Calculated properties

PtTcCl$_{6}$ (#2) by r2SCAN+rVV10 → formation enthalpy -0.8 eV per atom
Heusler GdAu$_{2}$Cd by r2SCAN → highest magnetic moment on any atom 7.10 Bohr magnetons, saturation magnetization 1.01 T, abs(P(E$_{F}$)) 9 %, energy advantage of parallel spin alignment over the best alternative arrangement 5 meV per magnetic atom
AgAuIn$_{2}$Te$_{4}$ (#4) by r2SCAN+rVV10 → mass per unit volume 6.56 g/cm3, E$_{coh}$ per atom 3.06 eV per atom
KNaMgTe2 (C2/m) by PBE → mass per unit volume 3.21 g/cm3, formation energy ΔE$_{cp}$ relative to the most competing phases 7 meV atom⁻¹, E$_{coh}$ per atom 2.63 eV per atom
silver zinc tin sulfide (#82) by r2SCAN → mass per unit volume 4.77 g/cm3, formation energy ΔE$_{cp}$ relative to the most competing phases -12 meV atom⁻¹, E$_{coh}$ per atom 3.28 eV per atom; vs observed: density = 4.822 g/cm³ (pirquitasite, calculated from X-ray cell, X-ray diffraction)
Cs2Pd3Se5 (Cm) by HSEsol → formation enthalpy -0.8 eV per atom
ReTcCl$_{8}$ (#7) by r2SCAN+rVV10 → formation enthalpy -0.9 eV per atom
double perovskite Ba$_{2}$ScNbO$_{6}$ by PBE → magnetic moment per atom 0.0 Bohr magnetons per atom
Heusler Ni$_{2}$MnSb (#225) by r2SCAN → V/N 14 Å³/atom; vs observed: volume = 13.50 Å³/atom (diffraction)
RbInSe2 (I-42d) by r2SCANh → magnetic moment per atom 0.0 Bohr magnetons per atom
BaBC$_{3}$N$_{3}$ (#167) by r2SCAN → mass per unit volume 3.01 g/cm3, E$_{coh}$ per atom 6.01 eV per atom
zinc silicate (#122) by r2SCAN → magnetic moment per atom 0.0 Bohr magnetons per atom
Nb5Se2 (I4/mmm) by r2SCAN → computed bandgap energy 0.0 eV
Ir$_{2}$CuBe$_{3}$ (#164) by r2SCAN → magnetic moment per atom 0.0 Bohr magnetons per atom
Na2CuNiO4 (C2/m) by r2SCAN+U → magnetic moment per atom 0.0 Bohr magnetons per atom
BaAlBO$_{4}$ (#159) by HSE06 → computed smallest valence-to-conduction band separation at the same k-point 6.18 eV
zinc thiogallate (#111) by r2SCAN → mass per unit volume 3.81 g/cm3, formation energy ΔE$_{cp}$ relative to the most competing phases 9 meV atom⁻¹, E$_{coh}$ per atom 3.59 eV per atom; vs observed: ZnGa2S4 (defect chalcopyrite, I-4): density = 3.8 g/cm³ (structure assignment uncertain)
LaThPS$_{3}$ (#11) by HSE06 → computed smallest valence-to-conduction band separation at the same k-point 0.78 eV
Fr$_{4}$BaU$_{3}$O$_{12}$ (#204) by HSE06 → computed smallest valence-to-conduction band separation at the same k-point 4.03 eV
KLi2Bi (Fm-3m) by r2SCAN+rVV10 → mass per unit volume 4.48 g/cm3, formation energy ΔE$_{cp}$ relative to the most competing phases 47 meV atom⁻¹, E$_{coh}$ per atom 2.23 eV per atom
Pt5Cu4Sb (P-1) by r2SCAN → magnetic moment per atom 0.0 Bohr magnetons per atom
tau-boride V$_{2}$Co$_{21}$B$_{6}$ by r2SCAN → V/N 10 Å³/atom
Hf$_{4}$Ta$_{2}$O$_{13}$ (#2) by PBE → formation enthalpy -3.1 eV per atom
CrV$_{2}$O$_{7}$ (#12) by r2SCAN → formation enthalpy -2.4 eV per atom
Pd$_{13}$Ga$_{5}$ (#12) by PBE → B$_{0}$ 153 GPa
Rb2AuScCl6 (Fm-3m) by HSE06 → computed smallest valence-to-conduction band separation at the same k-point 3.88 eV
Cs$_{2}$PdF$_{4}$ (#136) by r2SCAN+rVV10 → shear modulus μ 7.7 GPa, Young's modulus 20.5 GPa
Si$_{2}$H$_{4}$O(OH)Cl (#1) by r2SCAN+D4 → V/N 14 Å³/atom
Ba$_{2}$CaGaTe$_{4}$I (#36) by r2SCAN → magnetic moment per atom 0.0 Bohr magnetons per atom
Cs2CoF5 (Fmm2) by r2SCAN → V/N 24 Å³/atom
NaBiTc2O6 (R3) by r2SCAN+rVV10 → magnetic moment per atom 0.0 Bohr magnetons per atom
LiNiO2 (C2) by r2SCAN+U+rVV10 → V/N 8 Å³/atom